{"formula": "trigonal kalsilite (AlKO4Si)", "xc": "MACE-MPA-0 (machine-learned potential)", "atomic volume [Å3/atom]": 15, "observed": "volume 14.32 Å³/atom (diffraction)"}
{"formula": "ordered Ge0.5Si0.5O2", "sg": "C2, monoclinic", "case": "at 12 GPa", "xc": "DFT (LDA)", "atomic volume [Å3/atom]": 11}
{"formula": "ordered Si3.5Ge0.5C3", "sg": "R3m, rhombohedral", "xc": "GFN1-xTB (tight binding)", "atomic volume [Å3/atom]": 13}
{"formula": "Ga2TeS", "sg": "R-3m", "case": "+0.5% biaxial strain in the (10-10) plane", "xc": "DFT-PBEsol", "atomic volume [Å3/atom]": 21}
{"formula": "SnSeTe", "sg": "P-3m1", "xc": "PBE+D3(BJ)", "atomic volume [Å3/atom]": 28}
{"formula": "cubic O3W", "case": "-1.6% uniaxial strain along [001]", "xc": "DFT-PBEsol", "atomic volume [Å3/atom]": 14, "observed": "unstrained O3W (P21/c): volume 13.22 Å³/atom (diffraction)"}
{"formula": "cubic BaO3Zr", "case": "-1.6% uniaxial strain along [110]", "xc": "rigid-ion Morse (force field)", "atomic volume [Å3/atom]": 15, "observed": "unstrained BaO3Zr (Pm-3m): volume 14.73 Å³/atom (diffraction)"}
{"formula": "rock-salt ScN", "sg": "Fm-3m", "case": "+3% biaxial strain in the (111) plane", "xc": "DFT (r2SCAN)", "atomic volume [Å3/atom]": 12, "observed": "unstrained ScN (Fm-3m): volume 11.46 Å³/atom (diffraction)"}